compound & space group & system & measured & theory & remark & result \\
\hline
monoclinic Zn2MgTe3 & P21, no. 4 & Mg-site Al, 1 of 4 replaced & - & HSE06 & doubtful: the run may have ended in a false, metastable or unconverged electronic or spin state & calculated largest gap near EF 1.978 eV \\
rhombohedral ordered ZnS0.75Te0.25 & R3m, no. 160 & neutral S vacancy defect (site 5 of 6), periodic cell with 48 atoms & - & PBE0 & - & calculated largest gap near EF 1.446 eV; calculated highest occupied to lowest unoccupied eigenvalue gap 1.446 eV \\
Cs2PbTe2 & C2/c & - & - & HISS & - & calculated largest gap near EF 2.265 eV; calculated highest occupied to lowest unoccupied eigenvalue gap 2.265 eV \\
InGaZnO4 & R3m & - & InGaZnO4 (phase not stated): band gap 3.4 eV & DD-r²SCANH & - & calculated largest gap near EF 4.036 eV; calculated highest occupied to lowest unoccupied eigenvalue gap 4.036 eV \\
orthorhombic LaMgNO & Pmc21, no. 26 & Mg-site Al, 1 of 8 replaced & - & HSE06 & - & calculated largest gap near EF 1.719 eV; calculated highest occupied to lowest unoccupied eigenvalue gap 0.000 eV \\
HgZn2Te3 & Cm & neutral Zn vacancy, 30-atom cell & - & HSE06 & doubtful: the run may have ended in a false, metastable or unconverged electronic or spin state & calculated largest gap near EF 1.356 eV; calculated highest occupied to lowest unoccupied eigenvalue gap 0.000 eV \\
scheelite-type lutetium orthovanadate & I41/a, no. 88 & Lu-site Ba, 1 of 4 replaced & undoped LuVO4 (I41/amd): band gap 3.79 eV (normal-incidence reflectance maximum) & r²SCAN+D3(BJ)-ATM & - & calculated largest gap near EF 2.620 eV; calculated highest occupied to lowest unoccupied eigenvalue gap 0.040 eV \\
orthorhombic ordered Mg0.2Zn0.8O & Immm, no. 71 & - & Mg0.2Zn0.8O (wurtzite, P63mc): band gap 3.58 eV (film, 300 K, UV-Vis transmittance and reflectance) & GW (G0W0@r²SCAN) & - & calculated largest gap near EF 3.287 eV; calculated highest occupied to lowest unoccupied eigenvalue gap 3.287 eV \\
betaII-lithium manganese orthosilicate & - & - & - & vdW-DF-cx & - & calculated largest gap near EF 2.213 eV; calculated highest occupied to lowest unoccupied eigenvalue gap 2.213 eV \\
alpha-cadmium diphosphide & - & P-site Ni (site 2 of 2), 1 of 16 replaced & undoped CdP2 (phase not stated): band gap 1.93 eV (approximate) & HSE06 & doubtful: the run may have ended in a false, metastable or unconverged electronic or spin state & calculated largest gap near EF 0.619 eV; calculated highest occupied to lowest unoccupied eigenvalue gap 0.000 eV; M_tot per cell 0.000 μB; maximum spin magnetic moment on a single atom 0.000 μB \\
BeZnSe2 & Pmc21 & neutral Se vacancy (site 2 of 2), 32-atom cell & - & rVV10 & - & calculated largest gap near EF 2.046 eV; calculated highest occupied to lowest unoccupied eigenvalue gap 2.046 eV \\
Sr2AlNbO6 & Fm-3m & - & - & DD-RSH-CAM & - & calculated largest gap near EF 5.816 eV; calculated highest occupied to lowest unoccupied eigenvalue gap 5.816 eV \\